formula, space group, system, experiment, method, remark, result
SrRbSb (100) surface, #129, 8.4 Å film, -, HSE06, -, "theoretical direct gap E_g,dir 1.135 eV"
ZrCs₂Cl₄Br₂ (110) surface, #12, 12.7 Å film, -, HSE06, -, "theoretical direct gap E_g,dir 4.554 eV"
vacancy-ordered double perovskite Rb2HfCl6, Fm-3m, "(111) surface, 11.7 Å film", -, HSE06, -, "theoretical direct gap E_g,dir 5.653 eV"
RbBS₂, -, "(112̄0) slab, about 8 Å thick, with Cs for the outermost Rb", -, TASK, doubtful, "theoretical direct gap E_g,dir 3.611 eV"
CuP₂BiSe₆, #148, "two-dimensional structure, 1 layer", "bulk CuP2BiSe6 (P-31c): band gap = 1.2 eV (powder, 295 K, diffuse reflectance)", r2SCAN+rVV10, -, "theoretical direct gap E_g,dir 1.850 eV"
RaCd2P2, I4/mmm, -, -, sX-LDA, -, "theoretical direct gap E_g,dir 0.683 eV; hole conductivity effective mass (directional harmonic mean) 0.177 m_0"
TlBr (thallium(I) bromide), #194, -, TlBr (Pm-3m): smallest direct gap = 3.02 eV, sX-LDA, -, "theoretical direct gap E_g,dir 2.514 eV"
RbO4I, I41/a, "(001) surface, 6.5 Å film", -, HSE06, -, "theoretical direct gap E_g,dir 4.943 eV"
Ga₅NAs₄ (100) surface, #44, 7.7 Å film, -, BEEF-vdW, -, "theoretical direct gap E_g,dir 1.324 eV"
IrCuK₂H₆ (112̄0) surface, #164, 8.4 Å film, -, PBEsol, -, "theoretical direct gap E_g,dir 1.187 eV"
AlGaIn₃Sb₅ (100) surface, #44, 4.5 Å film, -, HSE06, -, "theoretical direct gap E_g,dir 1.459 eV"
HgNa₂K₂As₂, #166, -, -, HISS, -, "theoretical direct gap E_g,dir 1.496 eV"
HgCd₄S₄Se (010) surface, #8, 8.3 Å film, -, HISS, -, "theoretical direct gap E_g,dir 2.672 eV"
Si3Ge2Sn, I-4m2, "(100) surface, 8.0 Å film, hydrogen-capped", -, HSE06, -, "theoretical direct gap E_g,dir 1.338 eV; surface formation energy with respect to the bulk and H₂ molecules 0.177 J/m²"
AgLaBaS₃, #11, -, -, r2SCAN, -, "theoretical direct gap E_g,dir 1.835 eV"
OsBa₂H₆ (111) surface, #225, 18.4 Å film, -, r2SCAN, -, "theoretical direct gap E_g,dir 2.027 eV"
TiSe2, Fd-3m, "(001) surface, 10.0 Å film", "TiSe2 (P-3c1): band gap = 0.15 eV (film, 1 layer, 10 K, ARPES)", optB88-vdW, doubtful: the gap is so narrow that the bands may be crossed or inverted, "theoretical direct gap E_g,dir 0.034 eV"
AgH₃NBr (010) surface, #11, 8.9 Å film, -, PBEsol, -, "theoretical direct gap E_g,dir 2.473 eV"
2H-CuYO₂ (112̄0) surface, -, 7.0 Å film, -, r2SCAN, -, "theoretical direct gap E_g,dir 2.336 eV"
Tl₃Fr₂I₅, #12, -, -, HSE06, -, "theoretical direct gap E_g,dir 3.634 eV"
Sr2ScO3Cl, P4/nmm, "(100) surface, 6.1 Å film", -, PBEsol, -, "theoretical direct gap E_g,dir 2.720 eV"
In2GaP2As, Cm, "(010) surface, 6.1 Å film", -, LDA, -, "theoretical direct gap E_g,dir 0.938 eV"
Mo5S6Se4, Cm, "sheet, 2 layers", -, HSE06+D3(BJ), -, "theoretical direct gap E_g,dir 1.993 eV"
SnPbMgSe₃ (112̄0) surface, #156, 10.3 Å film, -, LDA, -, "theoretical direct gap E_g,dir 0.680 eV"